Calculated properties

According to rev-vdW-DF2, trigonal ordered MoS0.5Te1.5 (space group P3m1, no. 156) (ordering with P3m1 symmetry, 22% of pairs unlike) has a volume of 23 Å³ per atom. According to EV93, monoclinic CdAl2O4 (space group P21/m, no. 11) (remark: doubtful) has a hole mass (harmonic mean over directions) of 1.001 m_e. According to BLYP, CdGeP2 (space group P-4m2) has a volume of 25 Å³ per atom. In experiments on CdGeP2 (I-42d), the volume is 22.15 Å³/atom (diffraction). At the HISS level, cubic V3Co (space group Pm-3n, no. 223) (-2% biaxial strain parallel to (110)) shows a calculated band gap of 0.0 eV. According to DFT (r2SCAN), tetragonal Ni2AuIn (space group P4/mmm, no. 123) (-0.75% biaxial strain parallel to (100)) has a calculated band gap of 0.0 eV. At the DFT-PBEsol level, monoclinic Zr6B3N2 (space group C2/m, no. 12) shows a density of states within about 0.4 eV of the Fermi level of 0.454 states/eV per atom. According to mBEEF, CoAsO4 (space group P2/m) (remark: doubtful: it includes the strain energy of another functional's geometry) has a formation energy of -1.4 eV per atom. At the DFT (r2SCAN) level, B1 CrC (remark: doubtful; without LO-TO splitting) shows a highest zone-center phonon of 449 cm⁻¹. According to LDA+SOC, tetragonal KLaI4 (space group P4/mmm, no. 123) has a bulk modulus of 24 GPa. At the r2SCAN+D3(BJ) level, rhombohedral InGaS3 (space group R3m, no. 160) shows an electron effective mass of 0.27 electron masses. According to BEEF-vdW, trigonal Fe2Co5Ni3 (space group P3m1, no. 156) (same cell size and shape as Ru2Co5Ni3) has a density of states within about 0.2 eV of the Fermi level of 1.045 states/eV per atom, a spin polarisation near the Fermi level of -71.48 % and a largest spin moment on one atom of 2.623 μB. At the DFT-PBEsol level, FeCoPtAu5 (space group Pmm2) shows a magnetic moment of 0.6 μB per atom. At the vdW-DF3-opt1 level, monoclinic TeAsI (space group C2/m, no. 12) shows a bulk modulus of 24 GPa. According to DFT (r2SCAN), CaRuO4 (space group I41/a) (remark: not the ground state) has a formation energy of -1.8 eV per atom. At the SOGGA level, NbNi3Ge2 (space group P63/mmc) shows a density of states within about 0.4 eV of the Fermi level of 0.643 states/eV per atom. At the DFT-PBEsol level, La5Ga2Sn (space group I4/mcm) shows a lowest optical phonon at the zone centre (negative if imaginary) of -26.24 cm⁻¹. At the DFT (r2SCAN) level, orthorhombic KBiHf2O6 (space group Amm2, no. 38) shows a lattice constant a of 8.236 Å, a lattice constant b of 5.765 Å, a lattice constant c of 5.904 Å, a density of 8.306 g/cm³ and a mean distance to the nearest neighbour of 2.129 Å. At the hybrid DFT (HSE06) level, trigonal Sn2As2Te5 (space group P-3m1, no. 164) (-0.5% biaxial strain parallel to (0001)) (remark: doubtful) shows a calculated band gap of 0.3 eV. At the MVS level, CrAsSe4 (space group C2/m) (spins up-up-down) shows a largest spin moment on one atom of 2.903 μB. According to DFT (LDA), tetragonal RuPt4Zn (space group P4/mmm, no. 123) (remark: doubtful: it includes the strain energy of another functional's geometry) has a formation energy of -0.2 eV per atom. According to MACE-MPA-0 (machine-learned potential), cubic PtLi7 (space group Fm-3m, no. 225) (+2% biaxial strain parallel to (001)) has a volume of 16 Å³ per atom. At the hybrid DFT (HSE06) level, monoclinic CsAlTe2 (space group C2/c, no. 15) shows a density of 4.019 g/cm³, a mean distance to the nearest neighbour of 2.978 Å, a lattice constant a of 8.455 Å, a lattice constant b of 13.46 Å, a lattice constant c of 6.576 Å and a β of the conventional cell of 113.5 °. At the DFT-PBEsol level, Fe3Pt4Si (space group I4/mmm) shows a formation energy of -0.3 eV per atom. At the PET-OMat-S (machine-learned potential) level, tetragonal SnZn4Se5 (space group I4/mmm, no. 139) shows a lowest optical phonon at the zone centre (negative if imaginary) of -83.83 cm⁻¹.